Relaxed structures from a DFT study of Au on Ta's site in LiTaO3 (R3c)

They can include metastable forms and reference structures, such as a clean host or a free molecule. Learned potentials proposed many of the starting structures, and made any amorphous part.

A periodic cell (1 Au, 16 Li, 48 O and 15 Ta atoms, charge -1, net moment 1 μB), relaxed in DD-RSH-CAM with forces of up to 0.15 eV/Å left:
80
Lattice="5.1374 -8.8982 0 -5.1374 -8.8982 0 -5.1374 -2.9661 -9.201" pbc="T T T"
Li -5.128 -11.865 -9.188
Li -7.688 -7.432 -9.2
Li -2.57 -7.437 -9.183
Li -5.118 -3.029 -9.106
Ta -5.136 -14.842 -8.472
Ta -7.699 -10.394 -8.475
Ta -2.561 -10.386 -8.469
Ta -5.122 -5.98 -8.493
O -4.385 -4.5 -7.657
O -4.19 -19.498 -7.485
O -4.123 -16.126 -7.5
O -6.762 -15.07 -7.514
O -1.608 -15.073 -7.509
O -4.52 -13.316 -7.504
O -6.685 -11.674 -7.505
O -1.563 -11.712 -7.5
O -4.186 -10.622 -7.507
O -7.089 -8.862 -7.51
O -1.944 -8.869 -7.507
O -4.114 -7.279 -7.524
Li -5.129 -8.912 -6.887
Li -2.591 -4.427 -6.875
Li -2.506 -13.369 -6.847
Li -0.025 -8.963 -6.798
Au 0.003 -11.873 -6.259
Ta -2.571 -16.323 -6.175
Ta -5.127 -11.879 -6.17
Ta -2.56 -7.414 -6.168
O -3.575 -17.596 -5.195
O -3.161 -14.783 -5.221
O -6.147 -13.158 -5.211
O -0.997 -13.195 -5.188
O -3.512 -12.09 -5.198
O -5.741 -10.342 -5.213
O -0.734 -10.173 -5.162
O -3.58 -8.701 -5.202
O -6.079 -7.65 -5.204
O -0.95 -7.581 -5.192
O -3.199 -5.89 -5.22
O -3.493 -3.181 -5.183
Li -2.579 -10.382 -4.601
Li 2.537 -10.389 -4.612
Li -5.131 -5.921 -4.629
Li 0.019 -5.924 -4.548
Ta -2.517 -13.331 -3.894
Ta -5.14 -8.903 -3.877
Ta -0.038 -8.942 -3.884
Ta -2.607 -4.427 -3.897
O -1.625 -18.026 -2.907
O -1.555 -14.646 -2.891
O -4.164 -13.582 -2.922
O 0.946 -13.586 -2.887
O -1.935 -11.808 -2.913
O -4.118 -10.186 -2.912
O 1.007 -10.186 -2.892
O -4.523 -7.377 -2.907
O 0.614 -7.35 -2.918
O -1.562 -5.725 -2.916
O -1.957 -2.92 -2.917
O -1.628 -9.09 -2.841
Li 0.009 -11.869 -2.291
Li -2.563 -7.399 -2.274
Li 2.546 -7.418 -2.291
Li 0.017 -2.996 -2.274
Ta -0.006 -14.85 -1.57
Ta -2.568 -10.388 -1.571
Ta 2.579 -10.397 -1.576
Ta 0.011 -5.953 -1.619
O -3.572 -11.721 -0.666
O -1.004 -16.14 -0.598
O -0.607 -13.317 -0.604
O 1.556 -11.682 -0.608
O -0.945 -10.619 -0.593
O -3.182 -8.868 -0.593
O 1.971 -8.871 -0.596
O -1.018 -7.22 -0.601
O -3.519 -6.175 -0.593
O 1.628 -6.19 -0.6
O -0.61 -4.421 -0.65
O -0.944 -1.738 -0.622

A periodic cell (1 Au, 16 Li, 48 O and 15 Ta atoms, charge -2), relaxed in DD-RSH-CAM with forces of up to 0.16 eV/Å left:
80
Lattice="5.1374 -8.8982 0 -5.1374 -8.8982 0 -5.1374 -2.9661 -9.201" pbc="T T T"
Li -2.581 -7.459 -9.182
Li -5.089 -3.091 -9.048
Ta -5.145 -14.843 -8.473
Ta -7.718 -10.401 -8.465
Ta -2.549 -10.401 -8.452
Ta -5.1 -6.014 -8.524
O -4.259 -4.592 -7.84
O -4.18 -19.525 -7.468
O -4.126 -16.13 -7.51
O -6.768 -15.071 -7.521
O -1.602 -15.078 -7.507
O -4.521 -13.322 -7.5
O -6.681 -11.677 -7.507
O -1.569 -11.722 -7.494
O -4.185 -10.622 -7.498
O -7.093 -8.87 -7.506
O -1.94 -8.87 -7.505
O -4.11 -7.32 -7.542
Li -5.126 -8.91 -6.897
Li -2.626 -4.416 -6.872
Li -2.479 -13.381 -6.839
Li -0.028 -9.012 -6.765
Ta -2.581 -16.312 -6.185
Ta -5.133 -11.883 -6.171
Au -0.001 -11.904 -6.236
Ta -2.548 -7.405 -6.158
O -3.589 -17.585 -5.204
O -3.167 -14.78 -5.225
O -6.146 -13.157 -5.206
O -1.009 -13.22 -5.17
O -3.519 -12.086 -5.198
O -5.751 -10.345 -5.212
O -3.592 -8.682 -5.197
O -6.09 -7.648 -5.202
O -0.957 -7.459 -5.169
O -3.231 -5.882 -5.235
O -3.493 -3.202 -5.171
O -0.873 -9.971 -5.126
Li -2.621 -10.366 -4.59
Li 2.494 -10.393 -4.609
Li -5.139 -5.923 -4.635
Li 0.038 -5.894 -4.513
Ta -2.511 -13.325 -3.896
Ta -5.152 -8.895 -3.885
Ta -0.081 -8.926 -3.891
Ta -2.616 -4.429 -3.9
O -1.634 -18.017 -2.909
O -1.572 -14.645 -2.868
O -4.171 -13.576 -2.939
O 0.937 -13.589 -2.88
O -1.918 -11.788 -2.939
O -4.118 -10.175 -2.929
O 0.997 -10.187 -2.908
O -4.536 -7.374 -2.905
O 0.625 -7.303 -2.921
O -1.58 -5.731 -2.913
O -1.964 -2.923 -2.917
O -1.625 -9.051 -2.758
Li 0.013 -11.855 -2.309
Li 2.52 -7.411 -2.281
Li 0.018 -3.013 -2.27
Li -2.565 -7.392 -2.237
Ta -0.015 -14.852 -1.566
Ta -2.579 -10.39 -1.575
Ta 2.565 -10.393 -1.586
Ta 0.012 -5.965 -1.624
O -3.573 -11.79 -0.768
O -0.637 -4.427 -0.688
O -1.001 -16.145 -0.584
O -0.614 -13.324 -0.598
O 1.539 -11.68 -0.617
O -0.96 -10.627 -0.582
O -3.196 -8.874 -0.589
O 1.958 -8.87 -0.597
O -1.022 -7.222 -0.594
O -3.525 -6.179 -0.59
O 1.625 -6.196 -0.595
O -0.964 -1.746 -0.64
Li -0.006 -8.891 -0.001
Li -2.543 -4.458 0

A periodic cell (1 Au, 16 Li, 48 O and 15 Ta atoms, charge -3, net moment 1 μB), relaxed in DD-RSH-CAM with forces of up to 0.17 eV/Å left:
80
Lattice="5.1374 -8.8982 0 -5.1374 -8.8982 0 -5.1374 -2.9661 -9.201" pbc="T T T"
Li -2.591 -7.466 -9.199
Li 0.033 -11.923 -8.947
Ta -5.147 -14.837 -8.475
Ta -7.71 -10.378 -8.472
Ta -2.576 -10.4 -8.466
Ta -5.108 -5.989 -8.511
O -4.287 -4.565 -7.797
O -4.179 -19.406 -7.594
O -1.665 -11.745 -7.603
O -4.128 -16.129 -7.517
O -6.766 -15.06 -7.518
O -1.612 -15.074 -7.499
O -4.519 -13.316 -7.512
O -6.685 -11.673 -7.5
O -4.215 -10.605 -7.507
O -1.954 -8.86 -7.509
O -7.068 -8.849 -7.516
O -4.118 -7.3 -7.531
Li -5.134 -8.905 -6.912
Li -2.436 -13.356 -6.815
Li -0.048 -9.04 -6.786
Li -2.654 -4.367 -6.822
Ta -2.596 -16.308 -6.179
Ta -5.132 -11.898 -6.173
Au -0.002 -11.897 -6.167
Ta -2.545 -7.399 -6.165
O -3.587 -17.617 -5.219
O -3.235 -14.827 -5.206
O -6.089 -13.187 -5.194
O -3.507 -12.086 -5.205
O -5.738 -10.35 -5.204
O -3.591 -8.682 -5.198
O -6.1 -7.657 -5.199
O -0.953 -7.485 -5.18
O -3.218 -5.887 -5.227
O -1.096 -13.38 -5.138
O -0.87 -9.993 -5.135
O -3.307 -3.192 -5.149
Li -2.618 -10.381 -4.596
Li 2.535 -10.384 -4.608
Li -5.125 -5.946 -4.619
Li 0.019 -5.91 -4.489
Ta -2.505 -13.349 -3.89
Ta -5.151 -8.899 -3.891
Ta -0.062 -8.936 -3.895
Ta -2.602 -4.407 -3.892
O -1.631 -18.029 -2.916
O -4.209 -13.585 -2.941
O 0.924 -13.574 -2.903
O -1.923 -11.8 -2.935
O -4.115 -10.18 -2.929
O 1.003 -10.216 -2.927
O -4.539 -7.371 -2.919
O 0.628 -7.331 -2.928
O -1.561 -5.761 -2.922
O -1.928 -2.945 -2.85
O -1.598 -14.659 -2.818
O -1.619 -9.066 -2.773
Li 0.004 -11.864 -2.31
Li 0.027 -3.026 -2.257
Li -2.538 -7.374 -2.227
Li 2.505 -7.411 -2.248
Ta -0.012 -14.854 -1.569
Ta -2.58 -10.38 -1.574
Ta 2.569 -10.388 -1.581
Ta 0.006 -5.954 -1.646
O -3.575 -11.773 -0.745
O 1.924 -8.85 -0.654
O -0.63 -4.425 -0.67
O -0.996 -16.13 -0.589
O -0.606 -13.316 -0.598
O 1.544 -11.674 -0.607
O -0.957 -10.626 -0.589
O -3.191 -8.878 -0.596
O -1.014 -7.228 -0.629
O -3.49 -6.153 -0.648
O 1.621 -6.178 -0.627
O -0.969 -1.726 -0.615
Li -0.018 -8.87 -0.012
Li -2.531 -4.459 -0.003

A periodic cell (1 Au, 16 Li, 48 O and 15 Ta atoms, charge -4), relaxed in DD-RSH-CAM with forces of up to 0.11 eV/Å left:
80
Lattice="5.1374 -8.8982 0 -5.1374 -8.8982 0 -5.1374 -2.9661 -9.201" pbc="T T T"
Li -7.636 -7.407 -9.189
Ta -5.133 -14.854 -8.489
Li -0.031 -11.864 -8.542
Ta -7.718 -10.361 -8.487
Ta -2.607 -10.39 -8.494
Ta -5.105 -5.937 -8.468
O -4.163 -19.385 -7.672
O -1.745 -11.75 -7.709
O -4.448 -4.493 -7.653
O -1.659 -15.099 -7.554
O -4.124 -16.145 -7.531
O -6.751 -15.091 -7.548
O -4.516 -13.313 -7.54
O -6.687 -11.677 -7.5
O -4.241 -10.584 -7.526
O -7.053 -8.845 -7.539
O -1.976 -8.839 -7.53
O -4.136 -7.26 -7.506
Li -2.339 -13.332 -6.905
Li -0.046 -9.152 -6.889
Li -5.141 -8.896 -6.929
Li -2.891 -4.111 -6.766
Ta -2.592 -16.291 -6.183
Ta -5.134 -11.929 -6.201
Ta -2.507 -7.383 -6.18
Au -0.471 -11.882 -5.35
O -0.765 -9.891 -5.298
O -3.532 -17.63 -5.212
O -3.325 -14.891 -5.186
O -1.146 -13.776 -5.216
O -6.029 -13.204 -5.174
O -3.491 -12.117 -5.233
O -5.705 -10.368 -5.209
O -3.557 -8.679 -5.2
O -6.086 -7.701 -5.229
O -0.952 -7.462 -5.155
O -3.189 -5.874 -5.236
O -3.173 -3.152 -5.15
Li -7.707 -10.377 -4.686
Li -2.556 -10.3 -4.676
Li -5.043 -6.065 -4.632
Li -0.002 -5.907 -4.475
Ta -2.502 -13.372 -3.931
Ta -5.136 -8.928 -3.912
Ta 0.015 -8.909 -3.897
Ta -2.595 -4.375 -3.921
O -4.186 -13.596 -2.961
O -4.541 -7.368 -2.957
O -1.608 -18.043 -2.929
O 0.924 -13.56 -2.934
O -1.958 -11.87 -2.857
O -4.104 -10.188 -2.928
O 1.012 -10.219 -2.938
O -1.593 -9.131 -2.858
O 0.646 -7.353 -2.946
O -1.526 -5.765 -2.937
O -1.612 -14.657 -2.796
O -1.903 -2.958 -2.81
Li 0.006 -11.884 -2.283
Li -2.498 -7.373 -2.243
Li 2.499 -7.381 -2.216
Li 0.029 -3.049 -2.241
Ta -0.003 -14.862 -1.597
Ta -2.57 -10.391 -1.582
Ta 2.597 -10.381 -1.583
Ta -0.016 -5.922 -1.647
O -3.59 -11.724 -0.674
O 1.9 -8.817 -0.726
O -0.98 -7.243 -0.668
O -3.456 -6.151 -0.705
O 1.622 -6.143 -0.664
O -0.618 -4.415 -0.665
O -1.003 -16.086 -0.601
O -0.573 -13.305 -0.623
O 1.553 -11.659 -0.612
O -0.94 -10.632 -0.608
O -3.126 -8.877 -0.624
O -0.976 -1.722 -0.598
Li -0.028 -8.869 -0.041
Li 2.556 -4.51 -0.021

A periodic cell (1 Au, 16 Li, 48 O and 15 Ta atoms, charge +4, net moment 4 μB), relaxed in DD-RSH-CAM with forces of up to 0.15 eV/Å left:
80
Lattice="5.1374 -8.8982 0 -5.1374 -8.8982 0 -5.1374 -2.9661 -9.201" pbc="T T T"
Li -2.612 -16.369 -9.159
Li -5.101 -11.904 -9.176
Ta -5.071 -14.816 -8.554
Ta -7.707 -10.39 -8.499
Ta -2.565 -10.362 -8.486
Ta -5.154 -5.951 -8.484
O -4.331 -19.446 -7.558
O -4.39 -4.334 -7.558
O -4.086 -16.049 -7.496
O -6.748 -15.064 -7.54
O -4.589 -13.268 -7.538
O -1.556 -11.823 -7.55
O -4.17 -10.618 -7.492
O -1.914 -8.909 -7.46
O -7.155 -8.831 -7.518
O -4.115 -7.227 -7.46
O -1.566 -14.99 -7.426
O -6.77 -11.63 -7.426
Li -5.063 -17.671 -7.01
Li -7.6 -13.367 -7.037
Li -2.712 -13.383 -6.98
Li -5.248 -8.915 -6.977
Au 0 -11.872 -6.409
Ta -2.48 -7.301 -6.304
Ta -2.543 -16.316 -6.163
Ta -5.131 -11.853 -6.18
O -3.623 -17.566 -5.204
O -3.12 -14.747 -5.193
O -0.811 -13.237 -5.216
O -6.211 -13.11 -5.198
O -3.519 -12.158 -5.207
O -0.768 -10.485 -5.216
O -5.665 -10.281 -5.224
O -6.052 -7.684 -5.213
O -0.952 -7.706 -5.204
O -3.112 -5.879 -5.214
O -3.547 -3.005 -5.222
O -3.457 -8.79 -5.125
Li -5.127 -14.817 -4.687
Li -2.55 -19.151 -4.567
Li -5.013 -6.067 -4.559
Li -2.675 -10.525 -4.467
Ta -2.693 -13.378 -3.795
Ta -5.204 -8.914 -3.814
Ta 0.038 -8.791 -3.794
Ta -2.498 -4.537 -3.792
O 0.929 -13.569 -2.981
O -1.964 -11.806 -2.983
O 0.999 -10.202 -2.955
O -4.521 -7.361 -2.951
O -1.674 -18.019 -2.898
O -1.582 -14.614 -2.896
O -4.142 -10.183 -2.876
O -1.611 -9.126 -2.925
O -1.97 -2.937 -2.924
O -4.254 -13.555 -2.831
O 0.654 -7.343 -2.833
O -1.553 -5.793 -2.826
Li -0.031 -11.871 -2.34
Li -2.627 -7.479 -2.281
Li -0.03 -2.908 -2.277
Li -2.519 -16.301 -2.249
Ta -0.012 -14.82 -1.593
Ta -2.558 -10.383 -1.577
Ta 2.565 -10.396 -1.577
Ta -0.006 -5.943 -1.472
O -1.038 -16.117 -0.648
O -0.602 -13.299 -0.617
O -3.564 -11.654 -0.569
O 1.573 -11.71 -0.615
O -0.928 -10.612 -0.634
O 1.979 -8.889 -0.574
O -3.152 -8.835 -0.632
O -3.539 -6.176 -0.599
O -0.942 -1.758 -0.629
O -0.996 -7.239 -0.518
O 1.634 -6.153 -0.541
O -0.62 -4.426 -0.513
Li -5.136 -8.902 -0.166
Li -2.539 -13.302 -0.09

A periodic cell (1 Au, 16 Li, 48 O and 15 Ta atoms, charge -2, net moment 2 μB), relaxed in DD-RSH-CAM with forces of up to 0.12 eV/Å left:
80
Lattice="5.1374 -8.8982 0 -5.1374 -8.8982 0 -5.1374 -2.9661 -9.201" pbc="T T T"
Li -2.581 -7.442 -9.198
Li 0.013 -11.872 -9.038
Ta -5.137 -14.833 -8.479
Ta -7.694 -10.365 -8.485
Ta -2.587 -10.382 -8.482
Ta -5.128 -5.949 -8.483
O -4.188 -19.391 -7.609
O -1.661 -11.729 -7.605
O -4.419 -4.47 -7.612
O -4.127 -16.121 -7.51
O -6.761 -15.055 -7.513
O -1.617 -15.061 -7.507
O -4.519 -13.306 -7.516
O -6.694 -11.664 -7.505
O -4.219 -10.596 -7.521
O -1.958 -8.857 -7.515
O -7.065 -8.837 -7.525
O -4.122 -7.255 -7.52
Li -5.135 -8.898 -6.907
Li -2.487 -13.34 -6.832
Li -0.036 -8.983 -6.825
Li -2.615 -4.386 -6.834
Ta -2.583 -16.314 -6.177
Ta -5.129 -11.882 -6.177
Au 0.003 -11.865 -6.24
Ta -2.557 -7.405 -6.176
O -3.57 -17.616 -5.213
O -3.221 -14.819 -5.208
O -1.072 -13.314 -5.157
O -6.099 -13.177 -5.205
O -3.506 -12.081 -5.212
O -5.738 -10.342 -5.21
O -0.714 -10.208 -5.161
O -3.578 -8.698 -5.207
O -6.088 -7.648 -5.206
O -0.948 -7.596 -5.204
O -3.19 -5.892 -5.218
O -3.342 -3.173 -5.158
Li -2.564 -10.392 -4.621
Li 2.561 -10.38 -4.608
Li -5.122 -5.925 -4.623
Li 0.004 -5.932 -4.522
Ta -2.505 -13.347 -3.902
Ta -0.029 -8.953 -3.9
Ta -5.138 -8.901 -3.89
Ta -2.599 -4.395 -3.899
O -1.622 -18.029 -2.919
O -1.582 -14.655 -2.851
O -4.199 -13.582 -2.932
O 0.934 -13.568 -2.911
O -1.944 -11.815 -2.911
O -4.122 -10.183 -2.915
O 1.015 -10.205 -2.908
O -1.624 -9.098 -2.854
O -4.527 -7.371 -2.922
O 0.616 -7.367 -2.932
O -1.55 -5.747 -2.93
O -1.923 -2.936 -2.857
Li 0.004 -11.868 -2.307
Li -2.541 -7.378 -2.267
Li 2.526 -7.412 -2.271
Li 0.026 -3.005 -2.258
Ta -0.003 -14.843 -1.578
Ta -2.571 -10.375 -1.579
Ta 2.58 -10.384 -1.576
Ta 0.002 -5.931 -1.643
O -3.579 -11.701 -0.654
O 1.934 -8.843 -0.655
O -3.487 -6.144 -0.652
O -1.001 -16.118 -0.604
O -0.601 -13.305 -0.607
O 1.56 -11.668 -0.602
O -0.947 -10.612 -0.6
O -3.18 -8.865 -0.606
O -1.012 -7.222 -0.638
O 1.623 -6.165 -0.635
O -0.607 -4.407 -0.639
O -0.949 -1.706 -0.602
Li -0.007 -8.871 -0.009
Li -2.538 -4.454 -0.008

A periodic cell (16 Li, 48 O and 16 Ta atoms), relaxed in DD-RSH-CAM with forces of up to 0.15 eV/Å left:
80
Lattice="5.1374 -8.8982 0 -5.1374 -8.8982 0 -5.1374 -2.9661 -9.201" pbc="T T T"
Li -2.571 -16.33 -9.169
Li -5.123 -11.875 -9.172
Li 0 -11.868 -9.159
Ta -5.146 -14.835 -8.468
Ta -7.708 -10.391 -8.473
Ta -2.573 -10.379 -8.473
Ta -5.147 -5.933 -8.474
O -4.195 -19.513 -7.508
O -4.123 -16.117 -7.5
O -6.764 -15.062 -7.504
O -1.626 -15.057 -7.502
O -4.532 -13.3 -7.508
O -6.698 -11.668 -7.494
O -1.554 -11.667 -7.504
O -4.194 -10.612 -7.507
O -7.094 -8.853 -7.511
O -1.959 -8.858 -7.498
O -4.13 -7.217 -7.498
O -4.532 -4.399 -7.512
Li -2.554 -13.354 -6.869
Li -5.157 -8.905 -6.905
Li -0.017 -8.914 -6.862
Li -2.577 -4.443 -6.865
Ta -2.571 -16.319 -6.171
Ta -5.137 -11.871 -6.171
Ta 0.001 -11.87 -6.171
Ta -2.577 -7.421 -6.172
O -3.58 -17.604 -5.202
O -3.179 -14.785 -5.207
O -6.149 -13.159 -5.202
O -1.017 -13.153 -5.206
O -3.513 -12.094 -5.203
O -5.741 -10.339 -5.205
O -0.605 -10.33 -5.217
O -3.578 -8.703 -5.199
O -6.085 -7.648 -5.201
O -0.946 -7.644 -5.204
O -3.178 -5.887 -5.209
O -3.511 -3.199 -5.203
Li -5.136 -14.837 -4.622
Li 0.004 -14.828 -4.571
Li -2.566 -10.361 -4.599
Li 2.559 -10.387 -4.568
Ta -2.575 -13.347 -3.868
Ta -5.147 -8.902 -3.869
Ta -0.002 -8.897 -3.87
Ta -2.571 -4.455 -3.869
O -1.626 -18.027 -2.904
O -1.556 -14.636 -2.904
O -4.19 -13.577 -2.899
O 0.941 -13.58 -2.908
O -1.952 -11.826 -2.898
O -4.127 -10.186 -2.9
O 1.013 -10.188 -2.905
O -1.626 -9.131 -2.911
O -4.528 -7.373 -2.905
O 0.607 -7.37 -2.906
O -1.558 -5.735 -2.895
O -1.96 -2.92 -2.911
Li -0.001 -11.865 -2.304
Li -2.584 -7.434 -2.282
Li 2.58 -7.417 -2.265
Li -0.011 -2.952 -2.276
Ta 0.001 -14.836 -1.571
Ta -2.568 -10.387 -1.573
Ta 2.564 -10.388 -1.567
Ta -0.003 -5.936 -1.569
O -1.015 -16.118 -0.604
O -0.611 -13.305 -0.608
O -3.579 -11.671 -0.601
O 1.554 -11.671 -0.604
O -0.947 -10.609 -0.599
O -3.172 -8.851 -0.611
O 1.959 -8.851 -0.608
O -1.013 -7.221 -0.595
O -3.513 -6.16 -0.599
O 1.628 -6.162 -0.6
O -0.606 -4.399 -0.603
O -0.946 -1.714 -0.606
Li -2.564 -13.339 -0.019

A periodic cell (1 Au, 16 Li, 48 O and 15 Ta atoms, charge -4), relaxed in r2SCAN with forces of up to 0.16 eV/Å left:
80
Lattice="5.1374 -8.8982 0 -5.1374 -8.8982 0 -5.1374 -2.9661 -9.201" pbc="T T T"
Li -7.648 -7.416 -9.182
Li -0.03 -11.861 -8.577
Ta -5.134 -14.849 -8.498
Ta -7.728 -10.372 -8.485
Ta -2.596 -10.391 -8.491
Ta -5.115 -5.925 -8.457
O -1.735 -11.759 -7.673
O -4.177 -19.392 -7.629
O -1.701 -15.088 -7.588
O -1.936 -8.811 -7.559
O -4.458 -4.476 -7.608
O -4.156 -16.183 -7.53
O -6.777 -15.035 -7.549
O -4.461 -13.312 -7.543
O -6.69 -11.719 -7.524
O -4.254 -10.558 -7.532
O -7.033 -8.847 -7.54
O -4.148 -7.28 -7.503
Li -2.372 -13.346 -6.89
Li -0.039 -9.104 -6.89
Li -5.144 -8.896 -6.908
Li -2.857 -4.138 -6.767
Ta -2.589 -16.294 -6.194
Ta -5.131 -11.926 -6.218
Ta -2.513 -7.384 -6.187
O -1.117 -13.811 -5.275
Au -0.501 -11.896 -5.312
O -0.778 -9.908 -5.324
O -3.526 -17.647 -5.212
O -3.335 -14.869 -5.207
O -6.04 -13.222 -5.194
O -3.493 -12.095 -5.222
O -5.738 -10.364 -5.217
O -3.552 -8.706 -5.209
O -6.069 -7.685 -5.234
O -0.926 -7.466 -5.175
O -3.202 -5.876 -5.232
O -3.209 -3.142 -5.175
Li -7.702 -10.369 -4.659
Li -2.56 -10.322 -4.649
Li -5.024 -6.089 -4.598
Li 0.001 -5.903 -4.467
Ta -2.478 -13.366 -3.95
Ta -5.135 -8.931 -3.915
Ta 0.011 -8.914 -3.899
Ta -2.596 -4.366 -3.928
O -4.18 -13.575 -2.97
O -4.493 -7.373 -2.955
O 0.669 -7.356 -2.958
O -1.63 -18.005 -2.93
O 0.917 -13.546 -2.927
O -4.119 -10.231 -2.933
O 1.008 -10.238 -2.934
O -1.622 -9.109 -2.867
O -1.539 -5.779 -2.949
O -1.604 -14.691 -2.82
O -1.948 -11.878 -2.814
O -1.864 -2.937 -2.832
Li 0.005 -11.88 -2.268
Li -2.509 -7.373 -2.231
Li 2.509 -7.391 -2.208
Li 0.045 -3.039 -2.228
Ta -0.001 -14.865 -1.602
Ta -2.571 -10.386 -1.578
Ta 2.6 -10.38 -1.582
Ta -0.015 -5.917 -1.648
O 1.881 -8.821 -0.711
O -0.979 -7.263 -0.677
O -3.45 -6.124 -0.687
O 1.643 -6.128 -0.674
O -0.638 -4.4 -0.676
O -0.981 -16.137 -0.604
O -0.611 -13.3 -0.627
O -3.579 -11.733 -0.646
O 1.569 -11.696 -0.622
O -0.918 -10.591 -0.605
O -3.195 -8.865 -0.625
O -0.94 -1.675 -0.6
Li -0.018 -8.866 -0.016
Li 2.557 -4.494 -0.002

A periodic cell (1 Au, 16 Li, 48 O and 15 Ta atoms, charge -3, atomic moments summing to 1 μB), relaxed in r2SCAN with forces of up to 0.32 eV/Å left:
80
Lattice="5.1374 -8.8982 0 -5.1374 -8.8982 0 -5.1374 -2.9661 -9.201" pbc="T T T"
Li -5.166 -11.821 -9.18
Li -7.674 -7.414 -9.193
Li -2.594 -7.44 -9.184
Li -0.06 -11.864 -8.932
Ta -5.141 -14.824 -8.478
Ta -7.721 -10.376 -8.461
Ta -2.624 -10.381 -8.501
Ta -5.135 -5.926 -8.466
O -1.805 -11.829 -7.78
O -4.226 -19.367 -7.589
O -4.412 -4.458 -7.586
O -4.151 -16.157 -7.512
O -6.791 -15.025 -7.524
O -1.659 -15.045 -7.509
O -4.485 -13.3 -7.526
O -6.702 -11.708 -7.516
O -4.281 -10.561 -7.535
O -7.046 -8.839 -7.517
O -1.941 -8.848 -7.512
O -4.141 -7.276 -7.517
Li -5.143 -8.897 -6.891
Li -2.466 -13.323 -6.804
Li -0.072 -8.998 -6.8
Li -2.654 -4.346 -6.775
Ta -2.598 -16.308 -6.176
Ta -5.136 -11.897 -6.168
Au -0.023 -11.846 -6.155
Ta -2.548 -7.396 -6.184
O -3.568 -17.643 -5.211
O -3.264 -14.817 -5.204
O -1.093 -13.362 -5.175
O -6.007 -13.259 -5.19
O -3.474 -12.045 -5.226
O -5.754 -10.337 -5.209
O -0.797 -10.159 -5.163
O -3.571 -8.713 -5.204
O -6.073 -7.622 -5.206
O -0.927 -7.563 -5.206
O -3.213 -5.871 -5.226
O -3.08 -3.12 -5.161
Li -2.542 -19.232 -4.576
Li -2.595 -10.385 -4.596
Li -5.114 -5.907 -4.59
Li 0.013 -5.961 -4.474
Ta -2.514 -13.339 -3.898
Ta -0.03 -8.959 -3.897
Ta -5.134 -8.891 -3.895
Ta -2.577 -4.366 -3.907
O -1.646 -18.011 -2.934
O -1.596 -14.686 -2.861
O -4.226 -13.538 -2.933
O 0.902 -13.536 -2.933
O -1.913 -11.801 -2.912
O 1.009 -10.26 -2.936
O -4.13 -10.21 -2.917
O -4.488 -7.362 -2.924
O 0.644 -7.356 -2.948
O -1.545 -5.799 -2.939
O -1.645 -9.057 -2.83
O -1.873 -2.955 -2.784
Li -0.003 -11.868 -2.293
Li -2.539 -7.362 -2.232
Li 2.507 -7.411 -2.241
Li 0.025 -3.01 -2.209
Ta -0.007 -14.835 -1.579
Ta -2.582 -10.363 -1.571
Ta 2.579 -10.372 -1.572
Ta -0.02 -5.925 -1.643
O 1.84 -8.805 -0.746
O 1.642 -6.118 -0.671
O -1 -16.137 -0.62
O -0.642 -13.289 -0.619
O -3.574 -11.722 -0.645
O 1.56 -11.689 -0.597
O -0.931 -10.583 -0.601
O -3.236 -8.858 -0.598
O -1.021 -7.245 -0.633
O -3.472 -6.115 -0.648
O -0.644 -4.394 -0.631
O -0.928 -1.665 -0.599
